First-principles data

optB86b-vdW run on monoclinic CuO in C2/c (remark: without LO-TO splitting) finished: ω_max(Γ) = 527 cm^-1; vs experiment: highest zone-centre phonon = 625 cm⁻¹ (monoclinic (tenorite), powder, 300 K, Raman spectroscopy)
PBE+D3 run on α-Sn (remark: without LO-TO splitting) finished: ω_max(Γ) = 180 cm^-1; vs experiment: Sn (diamond cubic (alpha-Sn), Fd-3m): highest zone-centre phonon = 198 cm⁻¹ (film, 300 K, Raman spectroscopy)